Calculated properties

crystal	symmetry	system	functional	remark	volume [Å³/atom]	lab value
hexagonal tin rhenium selenide SnReSe4	P-6m2	(0001) in-plane biaxial strain of -0.8%	rev-vdW-DF2	-	23	-
Hf2CN	R-3m	-	PBEsol	-	12	-
MgAgCu	Imma	-	PBE	doubtful: the cell isn't fully relaxed	17	-
γ-CuTi	P4/nmm	-	AM05	-	14	volume 14.22 Å³/atom (diffraction)
CuPt-ordered GaP<sub>0.5</sub>As<sub>0.5</sub>	-	biaxially strained by +1% in the (0001) plane	PBEsol	-	22	-
Hf3ScTi4Si8	Pm	+0.8% biaxial strain in the (001) plane	PBEsol	-	16	-
ZrMo2ReS8	P3m1, trigonal	-	GFN1-xTB (tight binding)	doubtful: it relaxed to a cell whose proportions differ from the given one's by over 8%	18	-
cubic AgGa<sub>2</sub>Li	Fm-3m	-	PBE	-	17	-
La5YO9	R3	+3.6% biaxial strain in the (0001) plane	SevenNet-0 (machine-learned potential)	-	17	-
trigonal ordered Mg<sub>0.5</sub>Zn<sub>0.5</sub>O	P3m1	biaxially strained by +1.5% in the (0001) plane	rigid-ion Morse (force field)	-	12	-
Zn2SSe	P3m1	-	Stillinger-Weber (force field)	-	21	-
monoclinic Ni<sub>3</sub>Pt	P2/m	-	revTPSS	-	12	-
monoclinic TaW<sub>3</sub>	P2/m	-	SevenNet-0 (machine-learned potential)	-	17	-
InGaAs2	P3m1	-	PBE+D3(BJ)	-	26	-
tetragonal AlCoRuSn	P4mm	biaxially strained by -1% in the (001) plane	CHGNet 0.3.0 (machine-learned potential)	-	14	-
cubic CoFeNi<sub>2</sub>	F-43m	-	PBEsol	-	11	-